DFT results

Calculations on Ag2GaBSe4 [P1] with r2SCAN+rVV10 yield a G-modulus of 19 GPa and a modulus of elasticity of 51 GPa.

Calculations on MoFeP [Pnma] with BEEF-vdW yield a ρ of 8.32 g/cm^3, a formation energy with respect to competing phases of -115 meV atom⁻¹ and a density of states at the Fermi level of 0.85 per eV per atom.

With r2SCAN meta-GGA, we obtain for inverse Heusler Fe2CoAl a bulk modulus of 167 GPa.

Experimentally, Ta2O5 (rhombic) has a density of 8.2 g/cm³ and a cohesive energy of 7.1745 eV per atom (0 K). With r2SCAN meta-GGA, we obtain for tantala [C2] a ρ of 9.34 g/cm^3, a formation energy with respect to competing phases of 413 meV atom⁻¹ and an atomization energy per atom of 6.98 eV per atom.

With derived from the RPA on formation and cohesion (on r2SCAN's orbitals), we obtain for Al2SnO5 [Cmcm] a random-phase approximation (RPA) formation energy E_f normalized per O atom of -4.43 eV.

Calculations on L10 MnIr (double counting: fixed, bands: r2scan, kelvin: 600) with r2SCAN+DMFT at 600 K with a fixed double counting, paramagnetic yield a DMFT gap in the paramagnetic phase of 0.0 eV, a largest long-lived local moment along one axis in paramagnetic DMFT of 2.34 Bohr magnetons and a maximum root-mean-square z component of the instantaneous local moment in DMFT of 2.92 Bohr magnetons.

Calculations on HfVH4 [P4/mmm] with r2SCAN meta-GGA yield a G-modulus of 71 GPa and a modulus of elasticity of 183 GPa.

With DFT (PBEsol), we obtain for Y3FeAl3Si2 [P-62m] a volume of 18.5 A^3/atom.

Calculations on MnC6O2N6H8 [C2/m] with r2SCAN+rVV10 yield a volume of 10.9 A^3/atom.

With r2SCAN meta-GGA, we obtain for IrGa3 [P4_2/mnm] a ρ of 9.49 g/cm^3, a formation energy with respect to competing phases of 31 meV atom⁻¹ and an atomization energy per atom of 4.29 eV per atom.

With r2SCAN+U, we obtain for Zn2V4O9 [P-1] a ρ of 5.26 g/cm^3 and a formation energy with respect to competing phases of 59 meV atom⁻¹.

With r2SCAN meta-GGA, we obtain for Hf2Zr6Pd3Ag(0 0 1) [P4/mmm] an electron work function of 4.10 eV.

Calculations on the (110) surface of B2 MnNi [Pm-3m] with r2SCAN meta-GGA yield a surface energy of 2.03 J/m^2.

Calculations on CsLiMgS2 [I-4m2] with r2SCAN meta-GGA yield a magnetization M of 0.00 μB per atom.

Calculations on SrSc2F8 [I-42m] with r2SCAN meta-GGA yield a G-modulus of 13 GPa and a modulus of elasticity of 36 GPa.

With r2SCAN meta-GGA, we obtain for LiSc4O5 [I4/m] a bulk modulus of 176 GPa.

Experiment gives CdGeP2 (I-42d) a volume of 22.15 Å³/atom (diffraction). Calculations on chalcopyrite cadmium germanium phosphide [I-42d] with HSE06 hybrid DFT yield a volume of 22.5 A^3/atom.

With r2SCAN meta-GGA, we obtain for GaTi8N4 [I4/m] a formation energy per atom of -1.38 eV per atom.

With r2SCAN meta-GGA, we obtain for Sr3SbBr3 [Pm-3m] a G-modulus of 18 GPa and a modulus of elasticity of 45 GPa.

With r2SCAN meta-GGA, we obtain for strontium zirconium selenide [Pnma] a volume of 26.2 A^3/atom.

With r2SCAN meta-GGA, we obtain for Sc4Fe3Ga16 [P4/mmm] (remark: not an altermagnet) a transport spin polarization for the optimal current direction of 0.00 %, a max. AM spin splitting of 0.00 eV and an average altermagnetic spin splitting of 0.000 eV.

Calculations on Na2GaH5 [I4_1/amd] with the RPA on a reaction (on r2SCAN's orbitals, with some energies from r2SCAN+rVV10) (remark: from its rivals) yield an average H2 desorption energy for complete release (RPA) of 0.52 eV per molecule.

With r2SCAN+rVV10, we obtain for GdCrB4 [Pbam] (remark: the magnetic order is undecided) a magnetization M of 0.00 μB per atom.

With r2SCAN meta-GGA, we obtain for Sc6Ni2Si [Immm] a G-modulus of 36 GPa and a modulus of elasticity of 95 GPa.